Calculated properties

Formula & Space group & experimental value & Functional & Lattice parameter a [Å] & c-axis lattice parameter [Å] \\
\hline
Mn4Nb2O9 & P-3c1 & a = 5.329, c = 14.315 Å (diffraction) & LDA & 5.117 & 14.129 \\